Simulation summary

1. zinc-blende CdSe (space group F-43m), (110) surface, 11.0 Å film: PBE calculated bandgap 1.20 eV; vs experimental value: bulk CdSe (zincblende, F-43m): band gap = 1.7 eV (300 K)
2. rhombohedral tungsten disulfide, two-dimensional crystal, 3 layers thick: LDA calculated bandgap 1.21 eV; vs experimental value: WS2 (3-layer polytype, R3m): optical gap = 1.7 eV (nanostructure, 2 layers, photoluminescence)
3. rock-salt lead telluride (space group No. 225), (001) slab, film thickness 6.4 Å: HSE06 (remark: doubtful: the k-points may have missed a band edge, or a crossing of bands) calculated bandgap 1.68 eV; vs experimental value: bulk PbTe (Fm-3m): band gap = 0.32 eV (direct)
4. β-silicon nitride, (0001) slab, film thickness 7.3 Å: PBE calculated bandgap 1.95 eV; vs experimental value: bulk Si3N4 (amorphous): band gap = 5.0 eV (298 K)
5. trigonal ordered Cd0.75Zn0.25Se (space group No. 156), (11-20) slab, film thickness 8.4 Å: HSE06@PBE calculated bandgap 2.50 eV
6. CaSb2, (010) film, about 9 Å thick, with La for the outermost Ca: HSE06+D3(BJ) calculated bandgap 0.00 eV
7. alpha-vanadium pentoxide (space group No. 59), two-dimensional crystal, 1L nanosheet: HSEsol calculated bandgap 3.66 eV; vs experimental value: bulk V2O5 (orthorhombic layered (Pmmn)): optical gap = 2.3 eV (single crystal, 300 K, transmission EELS)
8. wurtzite CdS (space group P63mc), (11-20) surface, 4.1 Å film: PBE+D3 calculated bandgap 2.50 eV; vs experimental value: bulk CdS (P63mc): band gap = 2.42 eV (bulk)
9. CoNiAl2 (space group P4/mmm), (110) surface, 7.9 Å film: LDA calculated bandgap 0.00 eV
10. ordered Cd0.5Zn0.5Te, (11-20)-oriented film, thickness ≈ 9 Å, indexed as {110} in the underlying cubic cell: GLLB-SC calculated bandgap 2.72 eV
11. tetragonal TlSe (thallium monoselenide) (space group No. 140), (101) slab, film thickness 7.8 Å: HSE03 (remark: doubtful: the cells may differ in a second way, such as a distortion that only some of them made, so their differences needn't come from the stated change) calculated bandgap 0.93 eV; vs experimental value: bulk TlSe (I4/mcm): band gap = 0.74 eV (298 K)
12. trigonal Hg1 Te3 Zn2 (space group No. 156), (11-20) slab, film thickness 4.4 Å: HSE06@PBE calculated bandgap 2.66 eV
13. triclinic Ge2 N4 O2 Pb1 Si1 (space group No. 1): mBJ calculated bandgap 2.75 eV
14. monoclinic Nb1 Ni1 O4 (space group No. 13): HSE06 calculated bandgap 1.61 eV
15. trigonal MgGeN2 (magnesium germanium nitride) (space group No. 156), (11-20) slab, film thickness 8.1 Å: HSE06@PBE calculated bandgap 1.86 eV; vs experimental value: MgGeN2 (Pna21): band gap = 4.28 eV (film, optical transmittance)
16. orthorhombic H1 In1 O2 (space group No. 31), (100) slab, film thickness 6.6 Å: PBE calculated bandgap 1.82 eV; vs experimental value: H1 In1 O2 (Pmn21): optical gap = 3.7 eV (at an unstated temperature, by diffuse reflectance, on a powder)
17. Na2CoSnO4 (space group C2/m), (010) surface, 4.7 Å film: PBE calculated bandgap 0.00 eV
18. MnP-type palladium monosilicide, (010) slab, film thickness 3.5 Å: r2SCAN calculated bandgap 0.00 eV; vs experimental value: bulk PdSi (B31, Pnma): band gap = 0 eV (a metal, no gap)
19. rhombohedral ordered Mg0.5Zn0.5Se (space group No. 160), (11-20) slab, film thickness 8.3 Å: r2SCAN calculated bandgap 2.85 eV
20. NaBiSSe (space group R3m): PBE+D3(BJ) calculated bandgap 1.33 eV
21. orthorhombic Hf1 Mg1 O5 Ti1 (space group No. 38): PBEsol calculated bandgap 3.07 eV
22. tetragonal C3 Ge1 (space group No. 115): LDA calculated bandgap 1.43 eV
23. 4H-SnSe2 (space group P63mc), sheet, 2 layers: HSE06 calculated bandgap 1.23 eV; vs experimental value: bulk SnSe2 (trigonal, P-3m1): band gap = 0.97 eV (indirect)
24. anatase-type SnO2 (space group I41/amd): r2SCAN calculated bandgap 2.16 eV; vs experimental value: SnO2 (P42/mnm): band gap = 3.6 eV (300 K, optical)
25. orthorhombic Ba1 O6 Sn1 Sr1 Ti1 (space group No. 47): LDA calculated bandgap 2.37 eV
26. fluorite cadmium fluoride (space group No. 225), (110) slab, film thickness 5.8 Å: HSE06@PBE calculated bandgap 4.72 eV; vs experimental value: bulk CdF2 (Fm-3m): band gap = 8.0 eV (approximate value)
27. fluorite calcium fluoride: GW (G0W0 from PBE) calculated bandgap 10.71 eV; vs experimental value: band gap = 12.0 eV (298 K)
28. tetragonal ordered Hf0.5Ti0.5O2 (space group No. 109), (110) slab, film thickness 9.4 Å: HSEsol calculated bandgap 4.57 eV; vs experimental value: Hf0.5Ti0.5O2 (orthorhombic, Pbcn): optical gap = 3.42 eV (film, as deposited, indirect allowed transition, XPS Hf:Ti 0.48:0.52, optical absorption)
29. orthorhombic Mo2 W1 (space group No. 69), (010) slab, film thickness 11.1 Å: PBE calculated bandgap 0.00 eV
30. In2GaAlN4 (space group P3m1), (11-20) surface, 8.4 Å film: HSE06@PBE calculated bandgap 1.77 eV
31. wurtzite-derived zinc silicon nitride: HSE06@PBE calculated bandgap 4.97 eV
32. tetragonal La1 Na1 O6 Zr2 (space group No. 121): PBE calculated bandgap 3.67 eV